Compound, Symmetry, Case, Theory, Remark, Result, experimental value
V₂W, "I4/mmm, #139", "Cr substitutional on vanadium, on 1 of 18 sublattice sites", GAM, doubtful: it includes the strain energy of another functional's geometry, substitution energy 0.16 eV, -
YPdZn, "P6̄2m, #189", "(101̄0)-oriented surface, 12.5 Å thick film", WC, doubtful: it includes the strain energy of another functional's geometry, surface energy 1.67 J/m², -
Ru₂Co₃, "C2/m, #12", "(1 0 0)-oriented surface, 3.6 Å thick film", HSE06, -, work function 4.34 eV, -
Ti₂AlC MAX phase, -, "Bi substitutional on Ti, on 1 of 16 sublattice sites", PBEsol, -, substitution energy 5.06 eV, -
Au₅Cu, "P6̄2m, #189", "(101̄0)-oriented surface, 12.7 Å thick film", r²SCAN-L, doubtful, work function 4.84 eV, -
monoclinic zirconium dioxide, -, "vanadium substitutional on Zr, on 1 of 8 sublattice sites", DD-PBE0, "doubtful: differences from other cells or methods may come from unequal k-meshes, smearings or other settings", largest spin moment on one atom 0.807 μB, -
ordered SnS₁.₂₅Se₀.₂₅Te₀.₅, "Pm, #6", "Br substitutional on S (site 5 of 5), on 1 of 10 sublattice sites", rVV10, -, density of states within about 0.4 eV of the Fermi level 0.362 states/eV per atom, -
hexagonal plutonium sesquioxide, -, "(0001)-oriented surface, 11.7 Å thick film", LDA+U, -, largest spin moment on one atom 4.327 μB, -
RbScPo₂, "R3̄m, #166", -, r²SCAN, -, bulk modulus 28 GPa, -
α-silver gallium oxide, "R3̄m, #166", "Se substitutional on Ag, on 1 of 7 sublattice sites", vdW-DF2, doubtful, net spin moment of the cell 0.180 μB; largest spin moment on one atom 0.058 μB, -
Ti₂ZnO, "Cmcm, #63", -, r²SCAN, -, formation energy -1.47 eV per atom, -
ordered Sc₀.₃₇₅In₀.₂₅Al₀.₃₇₅N, "P2/m, #10", "neutral In-site vacancy (site 2 of 2), 32-atom supercell", PBEsol, -, calculated widest gap near the Fermi level 1.571 eV; calculated gap between filled and empty levels 0.000 eV, -
NiAs-type barium oxide, -, -, HSE06, -, calculated widest gap near the Fermi level 3.901 eV; calculated gap between filled and empty levels 3.901 eV, BaO (Fm-3m): band gap 3.95 eV
CaZrO₃ (calcium zirconate), "R3c, #161", "(112̄0)-oriented surface, 5.6 Å thick film", r²SCAN, -, surface energy 1.27 J/m², -
La₄Ag₃Zn, "P4/mmm, #123", -, r²SCAN, -, density of states within about 0.4 eV of the Fermi level 0.960 states/eV per atom, -
ordered In₀.₁₂₅Ga₀.₇₅Al₀.₁₂₅N, "F4̄3m, #216", "neutral N-site vacancy (next to 3 Ga and 1 In), supercell size: 32 atoms, reference: pure elements", PBEsol, -, formation energy 2.59 eV, -